Sr3MgIrO6 (R-3c): theory against experiment

### Lattice constant a
| source | value | notes |
|---|---|---|
| LDA | 9.453 Å | calculated |
| expt. | 9.666 Å | powder |
| expt. | 9.666 Å | K4CdCl6 type, powder, X-ray Rietveld refinement |

### Lattice constant c
| source | value | notes |
|---|---|---|
| LDA | 10.96 Å | calculated |
| expt. | 11.103 Å | powder |
| expt. | 11.103 Å | K4CdCl6 type, powder, X-ray Rietveld refinement |